First-principles data

CaPd2Ga3 [P6/mmm]; PBEsol; enthalpy of formation: -0.7 eV/atom
Al₄BNP₄ [R3m, no. 160]; PET-OMAD-S (machine-learned potential) (remark: without LO-TO splitting); highest Γ-point phonon frequency: 702 cm⁻¹
NaKTe [P6̄2m, no. 189]; N12; harmonic mean of the directional hole effective masses: 0.922 m₀
BaPt2Zn2 [I4/mmm]; PET-OMAD-S (machine-learned potential) (remark: without LO-TO splitting); highest Γ-point phonon frequency: 178 cm⁻¹
hexagonal MoP; PBEsol+DMFT; highest long-lived on-site d-electron moment in the paramagnetic (PM) phase: 0.066 μ_B; maximum instantaneous local moment of a d shell: 1.715 μ_B; mass enhancement factor: 1.090
BaAgF₆ [R3̄m, no. 166]; r2SCAN; volume: 15 A^3/atom
InSe [I4/mmm]; r²SCAN+D4; calculated bandgap energy: 0.0 eV; vs experimental value: InSe (phase not stated): band gap = 1.3 eV (300 K)
Ca₄Po₃Te [Pm3̄m, no. 221]; r2SCAN; mean clamped-ion dielectric constant: 6.545; isotropically averaged refractive index n(λ → ∞): 2.558; signed birefringence (n_ε − n_ω): 0.000
SrCaAuAl [Amm2, no. 38], on the lattice of SrCaAuZn; r²SCAN+SOC; density of states within about 0.2 eV of the Fermi energy: 0.744 states/eV per atom; mean magnitude of the group velocity on the Fermi surface: 4.182 10⁵ m/s
Bi2O2S [C2/c]; PBEsol (remark: without LO-TO splitting); highest Γ-point phonon frequency: 476 cm⁻¹
Sc₂TiB₆ [P6/mmm, no. 191]; r2SCAN; phonon resistivity ρ_ph perpendicular to c at T = 300 K: 9.972 μΩ cm; ρ_c (phonon-limited, 300 K): 14.27 μΩ cm; λ_e-ph: 0.322; electronic mean free path at T = 300 K: 12.04 nm
Ag₃Al [Cmmm, no. 65]; HSE06; density of states within about 0.2 eV of the Fermi energy: 0.243 states/eV per atom; mean magnitude of the group velocity on the Fermi surface: 11.05 10⁵ m/s
SnSi₂Ge₃ [I4̄m2, no. 119], -2% uniaxial strain along [001]; GFN1-xTB (tight binding); E_strain: 1.796 meV per atom; stress along the uniaxial loading direction (positive for tension): -1.146 GPa
CdGaSbSe [R3m], -3% biaxial strain in the (0001) plane; PBEsol+D3 (remark: doubtful: the gap is so narrow that the bands may be crossed or inverted); calculated minimum direct energy gap: 0.015 eV
CdZrPbO₅ [P1̄, no. 2]; SevenNet-0 (machine-learned potential); enthalpy of formation: -1.8 eV/atom
MoFeCoPb [F-43m]; PBEsol; density of states within about 0.2 eV of the Fermi energy: 0.881 states/eV per atom; mean magnitude of the group velocity on the Fermi surface: 2.013 10⁵ m/s; spin polarization around the Fermi energy: 67.66 %; isotropic shear modulus μ (Hill approximation): 47.76 GPa; Young's modulus (Voigt–Reuss–Hill average): 132.7 GPa; second-order elastic constant C11: 234.3 GPa
Ba₂SrTiSn₂O₉ [P3̄m1, no. 164]; PBEsol (remark: doubtful: the cell and its end members may not have kept one structure); mixing energy relative to Ba₃TiSn₂O₉ and Sr₃TiSn₂O₉ in the P3̄m1 structure: 2.388 meV per atom
CoSnSi [F4̄3m, no. 216]; PBEsol; density of states within about 0.4 eV of the Fermi energy: 0.477 states/eV per atom; highest zone-center phonon frequency of the computed cell: 277.3 cm⁻¹; mixing energy relative to CoSi₂ and CoSn₂ in the Fm3̄m structure: 179 meV per atom
SC16 AlAs; PBEsol+D3(BJ); volume: 20 A^3/atom; vs experimental value: AlAs (F-43m): volume = 22.67 Å³/atom (diffraction)
LaNi₂B₂C [I4/mmm, no. 139], on the lattice of LaIr2B2C; PBEsol; lowest ω_opt(Γ) (< 0 if imaginary): 115.0 cm⁻¹
Ag₂HSeI [P2₁/m, no. 11], on the lattice of K2HSeI; HSE06 (remark: doubtful: a control may not isolate what it is meant to, or may not be quite as described); calculated bandgap energy: 2.3 eV
Au₂NiIn [I4̄m2, no. 119], on the lattice of Au2AgIn; r2SCAN; direction-averaged ρλ: 11.30 10⁻¹⁶ Ω m²; ρλ figure of merit for basal-plane transport: 14.03 10⁻¹⁶ Ω m²; c-axis resistivity–mean free path product: 8.129 10⁻¹⁶ Ω m²
InSbTe₄ [C2/m, no. 12]; optB88-vdW; volume: 33 A^3/atom
Cs5AuSOSe [P4mm]; HSE06; CBM effective mass: 0.47 m₀
CsYCdBr₆ [P312, no. 149]; PET-OMAD-S+D3(BJ) (machine-learned potential) (remark: doubtful: it relaxed to a cell whose proportions differ from the given one's by over 8%); volume: 36 A^3/atom
Mg₂Zn₃S₂Te₃ [R3m, no. 160]; PBEsol; θ_D from elastic constants: 232.8 K
BeAg2Br4 [I-42m]; PBEsol; enthalpy of formation: -0.7 eV/atom
TiRhCu [C2/c, no. 15], +4.5% biaxial strain in the (010) plane; HSE06; volume: 15 A^3/atom
Rh₃Sn [P6₃/mmc, no. 194]; LDA (remark: doubtful: it includes the strain energy of another functional's geometry); enthalpy of formation: -0.2 eV/atom
VNi [P2₁/m, no. 11], +1.6% uniaxial strain along [010], other dimensions held; r2SCAN (remark: without LO-TO splitting); highest Γ-point phonon frequency: 287 cm⁻¹
W₃MoS₄Te₄ [P3m1, no. 156]; LDA; volume: 20 A^3/atom
CsRb2NaF4 [Imm2]; PET-MAD-S 1.6 (machine-learned potential); enthalpy of formation: -2.8 eV/atom